## AlTaO4 in P-1, P-1 configuration, 53% heteroatomic pairs
MACE-MPA-0 (machine-learned potential) results
cell volume per atom: 12.2 Å3/atom
experiment: AlTaO4 (C2/m): volume 11.73 Å³/atom (diffraction)

## ordered Ba0.2Sr0.8 in R-3m
PET-OMAD-S (machine-learned potential) results
cell volume per atom: 53.2 Å3/atom

## VNbCP in P-6m2, -0.8% biaxial strain in the (10-10) plane
PET-MAD-S 1.6 (machine-learned potential) results
cell volume per atom: 12.3 Å3/atom

## Fe2Co2Pt in I4mm
DFT-LDA results
cell volume per atom: 11.4 Å3/atom

## WZ InP
PBE+rVV10L results
cell volume per atom: 26.1 Å3/atom
experiment: InP (F-43m): volume 25.03 Å³/atom (diffraction)

## MoSTe in P6_3mc
PBE+D3(BJ) results
cell volume per atom: 20.3 Å3/atom

## BaSnHf2O6 in Pmm2, (001) biaxial strain, ε = +0.8%
MACE-MPA-0 (machine-learned potential) results
cell volume per atom: 15.0 Å3/atom

## NaHg4As3 in P4/mmm
GGA-PBE results
cell volume per atom: 25.3 Å3/atom

## YSc2N3 in C2/m, C2/m configuration, 50% heteroatomic pairs
GGA-PBE results
cell volume per atom: 12.6 Å3/atom

## Au9HgSn2 in C2, (001) biaxial strain, ε = +3%
GGA-PBE results
cell volume per atom: 19.8 Å3/atom

## ScBi2FeO6 in R3
GGA-PBE results
cell volume per atom: 13.6 Å3/atom

## WC-type NbN in P-6m2, (0001) biaxial strain, ε = -2.4%
RPBE results
cell volume per atom: 10.7 Å3/atom
experiment: unstrained NbN (P-6m2): volume 10.44 Å³/atom (diffraction)